Computed values

WO3 [P4/nmm] was studied in DFT-PBEsol, where its calculated band gap equals 0.57 eV. When WO3 (monoclinic I (γ-WO3), P21/c) is measured, the band gap is 2.79 eV (powder, sheet-like crystals, mainly {002} facets).
Ta2O5 [Pmm2] (+3% uniaxial strain along [010]) was studied in WC, where its calculated band gap equals 1.89 eV. In the lab, unstrained Ta2O5 (Amm2) shows a band gap of 4.0 eV (powder, diffuse reflectance).
SiGe [Pmma] was studied in GW (G0W0@PBE), where its calculated band gap equals 0.87 eV. As measured, Si0.5Ge0.5 (alloy, amorphous) has an optical gap of 1.45 eV (film, hydrogenated a-Si,Ge:H, about 50 at.% Ge, glow discharge, Tauc plot).
BiP3Se2Te4 [Imm2] (2 GPa) was studied in DFT-PBEsol, where its calculated band gap equals 0.00 eV.